First-principles data

With r2SCAN, we obtain for Ba2CuO3 (Immm, No. 71) an average volume per atom of 17.0 Å3/atom.
With GFN1-xTB (tight binding), we obtain for Ge5Si (P3m1) an average volume per atom of 23.9 Å3/atom.
With HSE06, we obtain for Sc3NiCu2 (Cmmm) (+3% biaxial strain in the (001) plane) an average volume per atom of 17.5 Å3/atom.
Calculations on Zn3STe2 (Cmc21, No. 36) with r2SCAN yield an average volume per atom of 25.2 Å3/atom.
With MACE-MPA-0 (machine-learned potential), we obtain for ScNbO4 (C2/m) (+2.4% biaxial strain in the (001) plane) an average volume per atom of 14.7 Å3/atom.
With r2SCAN, we obtain for SrPd2As2 (I4/mmm, No. 139) an average volume per atom of 19.9 Å3/atom.
Calculations on LaTi2NiPd (I4mm, No. 107) with PBEsol yield an average volume per atom of 18.9 Å3/atom.
With PBEsol, we obtain for InGa2AlSb4 (I-4) (+2% uniaxial strain along [110]) an average volume per atom of 30.4 Å3/atom.
With HSE06, we obtain for Pd3S (Cmcm, No. 63) an average volume per atom of 15.7 Å3/atom.
With LDA, we obtain for NbO (niobium(II) oxide) (Pm-3m, No. 221) an average volume per atom of 12.0 Å3/atom. In experiments on it, the volume is 12.44 Å³/atom (diffraction).
With PBEsol, we obtain for Al4P3As (P-4m2, No. 115) an average volume per atom of 21.0 Å3/atom.
Calculations on Mg2Cd3Se5 (I-4m2) with PBEsol+D3 yield an average volume per atom of 26.9 Å3/atom.
Calculations on Mn2P (P4/nmm) with r2SCAN (remark: not the ground state) yield an average volume per atom of 12.3 Å3/atom. Experimentally, Mn2P (P-62m) has a volume of 12.26 Å³/atom (diffraction).
Calculations on V2NiCu (P4/mmm) with r2SCAN yield an average volume per atom of 11.9 Å3/atom.
Calculations on Hg3NI3 (Pm) with PET-OMAD-S (machine-learned potential) yield an average volume per atom of 30.1 Å3/atom.
Calculations on Y2IrAgC (P4/mmm, No. 123) with rMS-RPBEl yield an average volume per atom of 19.5 Å3/atom.